Q: What does GGA-PBEsol give for B2 LuZn (Pm-3m)?
A: The volume is 20.2 Å³/atom.
Measurements on LuZn (Pm-3m) find a volume of 21.27 Å³/atom (diffraction).